When a sheet of NbS2 in P63/mmc (4 layers) is calculated with WC, the work function is 6.21 eV.
We ran DFT-PBEsol on monoclinic ordered Ta0.25Nb0.75P in C2 and found that its calculated band gap is 0.00 eV.
When the (0001) surface of layered hexagonal AlN in P63/mmc (film thickness 10.4 Å) is calculated with DFT (LDA), the calculated band gap is 3.28 eV. Experiment gives bulk AlN (adamantine, P63mc) a band gap of 6.2 eV (300 K).
We ran PBE0@PBE on cubic ordered Zn0.25Cd0.75Te in P-43m and found that its calculated widest gap near the Fermi level is 2.567 eV and its calculated gap between filled and empty levels is 2.567 eV.
We ran DFT-r2SCAN on the (110) surface of cubic CsKO in F-43m (film thickness 11.7 Å) (remark: doubtful: it includes the strain energy of another functional's geometry) and found that its surface energy is 0.13 J/m².
When a (10-10) film of WN (about 8 Å thick, with In for the outermost W) is calculated with DFT-PBEsol, the calculated band gap is 0.00 eV.
We ran PET-OMAD-S+D3(BJ) (machine-learned potential) on the (10-10) surface of In3AlGa2P3As3 in P31m (12.3 Å film) and found that its surface energy is 0.75 J/m².
When a (010) film of PbBi (about 13 Å thick (on the ordered crystal's own axes), with In for the outermost Pb) is calculated with DFT-PBEsol, the work function is 4.07 eV.
When rhombohedral CuGaGe2O6 in R3 is calculated with r²SCAN+SOC, the density of states within about 0.4 eV of the Fermi level is 0.087 states/eV per atom.
We ran Stillinger-Weber (force field) on cubic ordered ZnTe0.75Se0.25 in P-43m and found that its volume is 26.9 Å³ per atom.
We ran DFT-PBEsol on Ag2MgGeTe4 in Ama2 and found that its calculated band gap is 0.00 eV.
When the (110) surface of tetragonal RuCoPtNi in P4mm (film thickness 3.7 Å) is calculated with DFT-r2SCAN (remark: doubtful), the net magnetic moment is 1.06 μB per atom.
When the (11-20) surface of trigonal AuYS2 in P3m1 (film thickness 6.6 Å) is calculated with revPBE, the electron affinity is 3.25 eV.
When the (110) surface of CuSn4 in Ccce (5.7 Å film) is calculated with PET-OMat-S (machine-learned potential), the surface energy is 0.35 J/m².
We ran SevenNet-0 (machine-learned potential) on the (11-20) surface of rhombohedral HfTaCN in R3m (film thickness 4.7 Å) and found that its surface energy is 2.34 J/m².
When tetragonal ordered Bi2Zn0.5Cd0.5S4 in I-4 is calculated with DFT-PBE (remark: doubtful), the mean electron effective mass is 0.24 electron masses.
We ran DFT-PBE on the (001) surface of Li2Ag5 in C2/m (8.6 Å film) and found that its density of states within about 0.2 eV of the Fermi level is 0.350 states/eV per atom.
When a neutral carbon monovacancy (V_C) in a sheet of GeC (32 atoms per supercell) is calculated with DFT-PBE (remark: doubtful), the electron affinity is 4.15 eV.
When an aluminum dopant on a gallium site (Al_Ga) (6-fold site) in monoclinic ordered In0.5Ga0.5Sb in Cm (1-in-8 replacement) is calculated with DFT-PBEsol, the substitution energy is 0.07 eV.
We ran DFT-PBEsol on CoMnCTe in Pmn21 and found that its density of states within about 0.2 eV of the Fermi level is 0.555 states/eV per atom, its spin polarisation near the Fermi level is -11.75 % and its largest spin moment on one atom is 1.987 μB.
When α-cristobalite GeO2 in P41212 is calculated with SevenNet-l3i5+D3(BJ) (machine-learned potential), the volume is 14.6 Å³ per atom. In experiments on GeO2 (P42/mnm), the volume is 9.22 Å³/atom (diffraction).
We ran PW91 on the (110) surface of cubic ZrCu2Cd in Fm-3m (film thickness 9.1 Å) and found that its density of states within about 0.2 eV of the Fermi level is 0.586 states/eV per atom.
We ran DFT-r2SCAN on a neutral nitrogen monovacancy (V_N) in WC-type NbN in P-6m2 (36 atoms per supercell) and found that its density of states within about 0.4 eV of the Fermi level is 0.223 states/eV per atom.
When the (10-10) surface of 2H-SiC in P63mc (10.7 Å film, hydrogen-capped) is calculated with HSE06@PBE, the calculated smallest direct gap is 4.036 eV. In experiments on bulk SiC (cubic, F-43m), the smallest direct gap is 6.0 eV (300 K).
We ran rev-vdW-DF2 on Pb substituting for Sb (next to 6 Se) in GeSb2Se2Te2 in R3m (1 in 8) (remark: doubtful: it includes the strain energy of another functional's geometry) and found that its substitution energy is -0.54 eV.
We ran BLYP on the (110) surface of orthorhombic FeCo2NiB2 in Fmm2 (film thickness 7.2 Å) (remark: doubtful: it includes the strain energy of another functional's geometry) and found that its surface energy is 1.72 J/m².
We ran DFT-PBE on tetragonal ordered PbHf0.5Ti0.5O3 in I4/m (remark: doubtful) and found that its mean electron effective mass is 0.87 electron masses.
When a 2D sheet of InFe3O4Cl4 is calculated with RPBE (remark: not the ground state), the net magnetic moment is 1.17 μB per atom.
When a sheet of γ-GaSe in R3m (2 layers) is calculated with vdW-DF-cx, the mean electron effective mass is 0.14 electron masses.
When the (010) surface of Ge2SeTe in Cm (6.1 Å film) is calculated with WC, the ionization potential is 5.10 eV.
We ran DFT-r2SCAN on the (0001) surface of hexagonal ScSn3 in P63/mmc (film thickness 5.6 Å) and found that its surface energy is 0.37 J/m².
We ran DFT-PBEsol on a neutral Te-on-Cd antisite in zinc-blende CdTe in F-43m (32-atom cell) and found that its mean outward shift of the defect site's first shell of neighbours is 0.170 Å and its largest shift of a host atom is 0.289 Å.